Task: estimate the r²SCAN+rVV10 result for cubic calcium pyrotantalate [No. 227].
Answer: heat of formation -3.37 eV atom⁻¹

Task: estimate the r2SCAN meta-GGA result for orthorhombic iron diboride [No. 62].
Answer: average sound velocity vm 7.15 km s⁻¹, maximum sound velocity over all directions 11.30 km s⁻¹, speed of the slowest acoustic mode in its slowest direction 6.08 km s⁻¹, characteristic acoustic impedance of the polycrystalline material 63.6 MRayl and Cahill–Watson–Pohl κL,min at room temperature 1.94 W/mK

Q: What does r2SCAN meta-GGA give for Ca2FeIrO6 [P21/c]?
A: The average volume per atom is 11.3 Å³ per atom.

Q: What does HSE06 hybrid DFT give for orthorhombic Pr₂(CN₂)NBr [No. 65] (remark: 4f levels left out)?
A: The computed VBM–CBM gap is 2.44 eV.

Q: What does r2SCAN meta-GGA give for tetragonal Cu₂InGaTe₄ [No. 82]?
A: The average volume per atom is 28.8 Å³ per atom.

Task: estimate the r²SCAN, against HSE06's band edges result for Ca on In's site in AgInS2 [Pna21].
Answer: donor level below the CBM 1.33 eV, acceptor ionization energy ΔEA from the valence band edge 0.28 eV and depth ΔE of the deepest defect level from the closer of Ec and Ev 0.28 eV

Q: What does r2SCAN meta-GGA give for the (100) facet of tetragonal CoNiPt₂ [No. 123]?
A: The surface energy σ is 2.12 J m⁻².

Q: What does evGW0 give for powellite (calcium molybdate)?
A: The computed VBM–CBM gap is 6.29 eV.
As measured, CaMoO4 (I41/a) has a band gap of 4.5 eV (tetragonal scheelite, single crystal, optical absorption).